Computed values

Formula	Space group	Theory	Remark	Highest optical phonon frequency at Γ [cm-1]	measured
Au2GeLi4Pb	R3m, rhombohedral	PET-OMAD-S (machine-learned potential)	without LO-TO splitting	361	-
NbO6Pb2Ru	P4/mmm, tetragonal	MACE-MPA-0 (machine-learned potential)	without LO-TO splitting	619	-
FeNbSb	F-43m, cubic	DFT (PBE)	without LO-TO splitting	262	-
rock-salt NaBr	Fm-3m	PBE+D3(BJ)	without LO-TO splitting	146	NaBr (Fm-3m): highest zone-centre phonon = 135 cm⁻¹ (film, far-infrared transmission)